monoclinic Li3 O4 Ta1 in No. 12, under biaxial strain of -3% in the (001) plane | HSE | computed band gap 3.71 eV [expt.: unstrained Li3 O4 Ta1 (alloy, Fm-3m): band gap 4.65 eV]
rhombohedral Be2 S1 Se4 Zn3 in No. 160, pressure: 4 GPa | r2SCAN0 | computed band gap 4.13 eV
In2Au4PBi in I4/mmm | HSE (remark: doubtful: it relaxed to a cell whose proportions differ from the given one's by over 8%) | computed band gap 0.00 eV
Ga5Al3Sb4As4 in Amm2 | B1WC | computed band gap 0.93 eV
cubic F3 Mg1 Tl1 in No. 221, pressure: 4 GPa | M06-SX | computed band gap 5.32 eV
hexagonal Cd1 Hg1 S1 Se1 in No. 186 | HISS | computed band gap 1.16 eV
orthorhombic V2O5 in No. 59, under biaxial strain of +1.5% in the (100) plane | r2SCAN+D3(BJ) | computed band gap 2.21 eV [expt.: unstrained V2O5 (Pmmn): band gap 2.24 eV (single crystal, semiconducting state)]
cubic Mo in No. 229, uniaxially strained by +0.5% along [110] | LDA | computed band gap 0.00 eV [expt.: unstrained Mo (Im-3m): band gap 0 eV (a metal, no gap)]